DFT results

Q: What does DFT-PBE give for a sheet of TaTe2?
A: The electronic density of states near the Fermi level (within about 0.2 eV) is 0.715 states/eV per atom and the average in-plane Young's modulus of the sheet is 51.66 N/m.

Q: What does LDA+SOC give for D022 titanium trialuminide?
A: The electronic density of states near the Fermi level (within about 0.2 eV) is 0.453 states/eV per atom and the average Fermi velocity is 4.479 10⁵ m/s.

Task: estimate the DFT (r2SCAN) result for InBBi2 (R3m) (on the lattice of InBSb2).
Answer: electronic density of states near the Fermi level (within about 0.2 eV) 0.205 states/eV per atom and average Fermi velocity 5.241 10⁵ m/s

Q: What does DFT (r2SCAN) give for beta′-NbRu?
A: The electronic density of states near the Fermi level (within about 0.2 eV) is 1.113 states/eV per atom and the average Fermi velocity is 4.803 10⁵ m/s.

Task: estimate the optB88-vdW result for AuTlAsCl (P3m1, No. 156) (at p = 2 GPa).
Answer: electronic density of states near the Fermi level (within about 0.2 eV) 0.644 states/eV per atom

Task: estimate the DFT-PBE result for HfZrTiN3 (P3m1, No. 156).
Answer: electronic density of states near the Fermi level (within about 0.2 eV) 0.339 states/eV per atom

Q: What does DFT (LDA) give for MnTe (P63/mmc)?
A: The electronic density of states near the Fermi level (within about 0.2 eV) is 0.792 states/eV per atom, the average Fermi velocity is 2.123 10⁵ m/s, the maximum local spin moment is 2.644 μB, the shear modulus (VRH average) is 30.37 GPa, the Hill Young's modulus EH is 76.20 GPa and the Poisson's ratio from the Hill-averaged bulk and shear moduli is 0.255.
In the lab, MnTe (P63/mmc) shows an ordered moment of 4.62 μB (for Mn, at 2 K, by neutron diffraction, on a single crystal). In the lab, MnTe (F-43m) shows a Young's modulus of 34 GPa (film, nanoindentation on the).

Task: estimate the DFT-PBE result for CoFe (P-6m2) (-1% biaxial strain in the (0001) plane).
Answer: electronic density of states near the Fermi level (within about 0.2 eV) 1.476 states/eV per atom, average Fermi velocity 2.362 10⁵ m/s, electron spin polarization in an energy window around EF -62.18 %, maximum local spin moment 2.400 μB, energy relative to the unstrained structure 2.759 meV atom⁻¹ and average in-plane stress (σxx + σyy)/2 (tensile > 0) -3.521 GPa
In experiments on unstrained CoFe (ordered CsCl type, Pm-3m), the ordered moment is 3.05 μB (for Fe, approximate).

Task: estimate the DFT-PBEsol result for Li4Pd2AgAl (R-3m, No. 166) (at the lattice parameters of Li4Au2AgAl).
Answer: electronic density of states near the Fermi level (within about 0.2 eV) 0.329 states/eV per atom

Task: estimate the LAK result for Ni3Pd3InSn (Pmm2, No. 25).
Answer: electronic density of states near the Fermi level (within about 0.2 eV) 0.538 states/eV per atom, electron spin polarization in an energy window around EF -36.15 % and maximum local spin moment 1.100 μB

Q: What does DFT-PBEsol give for Cd2InPO2 (I4/mmm, No. 139)?
A: The electronic density of states near the Fermi level (within about 0.2 eV) is 0.113 states/eV per atom.

Task: estimate the DFT-PBEsol result for CuBeP (P4/nmm, No. 129).
Answer: electronic density of states near the Fermi level (within about 0.2 eV) 0.168 states/eV per atom

Task: estimate the optB88-vdW result for Y2TiAlO6 (P4/mmm, No. 123).
Answer: electronic density of states near the Fermi level (within about 0.2 eV) 0.355 states/eV per atom, electron spin polarization in an energy window around EF 40.39 % and maximum local spin moment 0.396 μB

Q: What does DFT-PBE give for zinc-blende NbN (F-43m)?
A: The electronic density of states near the Fermi level (within about 0.2 eV) is 0.695 states/eV per atom, the average Fermi velocity is 3.718 10⁵ m/s and the relative energy E_rel vs. the WC-type polymorph is 422.3 meV atom⁻¹.

Q: What does DFT-PBEsol give for Au4InSn (C2)?
A: The electronic density of states near the Fermi level (within about 0.2 eV) is 0.308 states/eV per atom.

Q: What does LDA (VWN) give for Ni2CuAl2 (P3m1)?
A: The electronic density of states near the Fermi level (within about 0.2 eV) is 0.545 states/eV per atom.

Task: estimate the optB88-vdW result for Zr2TaNbSi4 (P2/m) (+2% biaxial strain in the (100) plane).
Answer: electronic density of states near the Fermi level (within about 0.2 eV) 0.579 states/eV per atom

Q: What does PBE+D3(BJ) give for Mo2ReS5Se (P3m1)?
A: The electronic density of states near the Fermi level (within about 0.2 eV) is 0.361 states/eV per atom, the electron spin polarization in an energy window around EF is 23.42 % and the maximum local spin moment is 0.433 μB.

Task: estimate the DFT-PBEsol result for nickel(II) sulfide (P4/nmm, No. 129) (at p = 2 GPa) (remark: doubtful).
Answer: electronic density of states near the Fermi level (within about 0.2 eV) 1.058 states/eV per atom

Task: estimate the DFT-PBEsol result for La3Sc (Imm2, No. 44) (uniaxial strain ∥ [010]: +2.4%, transverse dimensions constant) (remark: doubtful: the average over energy may be far from the value at the Fermi level itself, and can even change the other way).
Answer: electronic density of states near the Fermi level (within about 0.2 eV) 1.722 states/eV per atom

Task: estimate the DFT-PBEsol result for rock salt zirconium carbide (Fm-3m, No. 225).
Answer: electronic density of states near the Fermi level (within about 0.2 eV) 0.154 states/eV per atom, average Fermi velocity 5.583 10⁵ m/s, ħω_p (directional average) 3.207 eV and (ρλ)_avg over directions 30.59 10⁻¹⁶ Ω m²

Task: estimate the DFT-PBEsol result for face-centered cubic platinum.
Answer: electronic density of states near the Fermi level (within about 0.2 eV) 1.876 states/eV per atom and average Fermi velocity 4.091 10⁵ m/s

Q: What does DFT-PBE give for epsilon-dititanium nitride (P42/mnm, No. 136) (ε_[100] = -3%, uniaxial)?
A: The electronic density of states near the Fermi level (within about 0.2 eV) is 0.491 states/eV per atom, the energy relative to the unstrained structure is 6.575 meV atom⁻¹ and the uniaxial stress (tension positive) is -5.775 GPa.

Q: What does LAK give for D022 HfAl3 (I4/mmm)?
A: The electronic density of states near the Fermi level (within about 0.2 eV) is 0.290 states/eV per atom and the average Fermi velocity is 7.185 10⁵ m/s.

Task: estimate the TPSS result for L12 NbRu3.
Answer: electronic density of states near the Fermi level (within about 0.2 eV) 1.123 states/eV per atom and average Fermi velocity 4.860 10⁵ m/s

Q: What does DFT-PBEsol give for FeB-type hafnium monosilicide (+1.5% [001]/[010] shear strain)?
A: The electronic density of states near the Fermi level (within about 0.2 eV) is 0.216 states/eV per atom, the energy relative to the unstrained structure is 0.987 meV atom⁻¹ and the σ_shear is 1.279 GPa.

Q: What does optB88-vdW give for CuCd (Pm-3m, No. 221) (+0.5% isotropic strain within the (001) plane)?
A: The electronic density of states near the Fermi level (within about 0.2 eV) is 0.265 states/eV per atom, the average Fermi velocity is 14.18 10⁵ m/s, the energy relative to the unstrained structure is 0.288 meV atom⁻¹ and the average in-plane stress (σxx + σyy)/2 (tensile > 0) is 0.436 GPa.

Task: estimate the DFT (r2SCAN) result for Ti4NbN5 (C2/m, No. 12) (+2% isotropic strain within the (010) plane).
Answer: electronic density of states near the Fermi level (within about 0.2 eV) 0.434 states/eV per atom, energy relative to the unstrained structure 13.09 meV atom⁻¹ and average in-plane stress (σxx + σyy)/2 (tensile > 0) 10.94 GPa

Q: What does DFT-PBE give for B2 cobalt aluminide (Pm-3m, No. 221) (at p = 6 GPa)?
A: The electronic density of states near the Fermi level (within about 0.2 eV) is 0.401 states/eV per atom and the average Fermi velocity is 2.901 10⁵ m/s.

Q: What does WC give for C15 HfMo2?
A: The electronic density of states near the Fermi level (within about 0.2 eV) is 0.525 states/eV per atom.

Task: estimate the DFT-PBEsol result for HfSnS4 (R-3m).
Answer: electronic density of states near the Fermi level (within about 0.2 eV) 0.542 states/eV per atom

Task: estimate the optB88-vdW result for Au2Ge (P63/mmc, No. 194).
Answer: electronic density of states near the Fermi level (within about 0.2 eV) 0.281 states/eV per atom